r2SCANh gives zinc-blende MgSe (F-43m) a net spin moment of 0.00 μB per atom.

HSEsol predicts that CuGaI4 (I-4) has a volume of 36.2 Å3/atom. As measured, CuGaI4 (I-4) has a volume of 35.91 Å³/atom (diffraction).

r²SCAN predicts that Mn2Ga (P4/nmm) has a mass density of 6.47 g/cm^3, an E_coh of 3.20 eV atom⁻¹ and a density of states at the Fermi level of 0.38 per eV per atom.

optB86b-vdW gives Pt2Te3 (R-3) a mass density of 10.45 g/cm^3, an energy relative to the most stable decomposition products of 105 meV/atom and a density of states at the Fermi level of 0.55 per eV per atom.

HSE06 gives 4H-Br2Cd a calculated Eg^dir of 4.06 eV. Experiment gives Br2Cd (R-3m) a band gap of 4.5 eV.

r2SCAN+U predicts that MnFeF6 (C2/c) has a maximum local magnetic moment of 4.04 μ_B, a Js of 0.00 T and an E(lowest non-FM order) − E(FM) of -46 meV per magnetic atom.

GGA-PBE gives AsHgK (P6_3/mmc) a mass density of 5.54 g/cm^3, an energy relative to the most stable decomposition products of -22 meV/atom, an E_coh of 1.71 eV atom⁻¹ and a density of states at the Fermi level of 0.05 per eV per atom.

r²SCAN gives GaIrLa (P-62m) (non-spin-polarized) a bulk modulus B of 68 GPa.

HSE06 with 15% exact exchange gives Pd3Se5Te (P2_1) (share: 15) a HSE06 bandgap (15% HF exchange) of 0.64 eV.

r²SCAN predicts that BaCuN (P4_2/mmc) has a net spin moment of 0.00 μB per atom.

r²SCAN gives Co2Ga3Mn2 (I4/mmm) a mass density of 8.10 g/cm^3, an E_coh of 3.65 eV atom⁻¹ and a density of states at the Fermi level of 0.44 per eV per atom.

GGA-PBE gives Au4PtU (F-43m) a net spin moment of 0.00 μB per atom.

r2SCAN+rVV10 predicts that Cs3KBeSe3 (P31c) has a net spin moment of 0.00 μB per atom.

r²SCAN gives CoCu3In2 (P63/mmc) a maximum local magnetic moment of 1.80 μ_B, a Js of 0.00 T, a modulus of the electron spin polarization P(EF) of 0.0 % and an E(lowest non-FM order) − E(FM) of -165 meV per magnetic atom.

r²SCAN predicts that Ca3Fe2LiN3 (Cccm) has a net spin moment of 0.00 μB per atom.

r2SCAN+U, with Eu³⁺ and U = 5 eV gives EuKO2 (R-3m) (U: 5, valence: 3) a r2SCAN+U energy of the highest occupied 4f state of -3.5 eV and a position of the lowest unoccupied 4f level (r2SCAN+U) of 2.3 eV.

GGA-PBE predicts that B2CCeRh2 (I4/mmm) has a mass density of 8.33 g/cm^3, an energy relative to the most stable decomposition products of -26 meV/atom, an E_coh of 6.65 eV atom⁻¹ and a density of states at the Fermi level of 0.65 per eV per atom.

GGA-PBE predicts that BeLi3O3Rb (Cmcm) has a calculated E_gap of 4.15 eV.

r²SCAN predicts that Lu2Mo3O12 (I4_1/a) has a volume of 12.9 Å3/atom.

GGA-PBE predicts that B4Co3FeSc (Pmn2_1) has a net spin moment of 0.00 μB per atom.

LAK predicts that CsNa3P2Rb2 (P3m1) has a mass density of 2.65 g/cm^3 and an energy relative to the most stable decomposition products of 42 meV/atom.

r²SCAN gives Hg2Pt3Zn (P4/mmm) (non-spin-polarized) a calculated E_gap of 0.00 eV.

r2SCAN+U gives FeO5Zn4 (Aem2) a mass density of 5.32 g/cm^3 and an energy relative to the most stable decomposition products of 66 meV/atom.

GGA-PBE gives CeO6TaZr (Cm) a net spin moment of 0.11 μB per atom.

r2SCAN+rVV10 predicts that Bi2BrO4Sm (P4/mmm) has a mass density of 8.40 g/cm^3 and an energy relative to the most stable decomposition products of -98 meV/atom.

r2SCAN+rVV10 gives PbMn2O3(CO3) (P1) a volume of 12.1 Å3/atom.

r²SCAN gives AgBiLi2 (F-43m) a mass density of 7.01 g/cm^3, an E_coh of 2.47 eV atom⁻¹ and a density of states at the Fermi level of 0.01 per eV per atom.

HSE06 predicts that CuK2N (Pnma) has a net spin moment of 0.00 μB per atom.

r2SCAN+U+rVV10 predicts that CdCl2-type Cl2Ni (R-3m) has a maximum local magnetic moment of 1.67 μ_B, a Js of 0.00 T and an E(lowest non-FM order) − E(FM) of -1 meV per magnetic atom. When it is measured, the ordered moment is 2.11 μB (for Ni).

r2SCAN+rVV10 predicts that IrTe6I3 (R-3c) has a volume of 34.4 Å3/atom.

r²SCAN gives AuIn2 (Cmce) a net spin moment of 0.00 μB per atom.

HSEsol predicts that CsInSn2Te6 (P1) has a calculated E_gap of 0.99 eV.